Simulation summary

[PET-MAD-S 1.6 (machine-learned potential)] Al2BN3, sheet, -1% biaxial strain in its plane: min. optical phonon freq. at Γ (imag. as negative) = 136.2 1/cm
[PBE] Mg2CdZnSe4 (Pm), +2% [100] uniaxial strain, lateral dimensions fixed: min. optical phonon freq. at Γ (imag. as negative) = 43.89 1/cm
[PET-OMat-S (machine-learned potential)] RuPdNi2Ge4 (Pm), biaxial ε∥ = -1.5%, (001) plane: E_strained − E_unstrained = 4.144 meV/atom, average in-plane stress (tensile positive) = -3.037 GPa
[PBE] Fe2TiO5 (Cmc21): longest center-to-vertex distance in the Ti coordination polyhedron = 2.099 angstrom
[PBE] elpasolite Cs2NaLaCl6: incompressibility = 17 GPa
[WC] AgFeMnO4 (Imma) (remark: not the ground state): theoretical band gap = 0.00 eV
[GW (G₀W₀@PBE)] AlGa3O6 (R3): theoretical band gap = 4.89 eV [expt.: Al0.5Ga1.5O3 (alloy, monoclinic beta, C2/m): band gap 5.15 eV (film, XPS energy loss onset)]
[PBE] TlBiS2 (R-3m): V/N = 28.0 Å³ per atom [expt.: volume 26.59 Å³/atom (295 K, diffraction)]